A sheet of WMoSe4 (C2/m) (1 layer) was studied in DFT (LDA), where its calculated Eg^dir equals 1.532 eV. When bulk WMoSe4 (alloy, P63/mmc) is measured, the smallest direct gap is 1.56 eV (optical absorption at room temperature).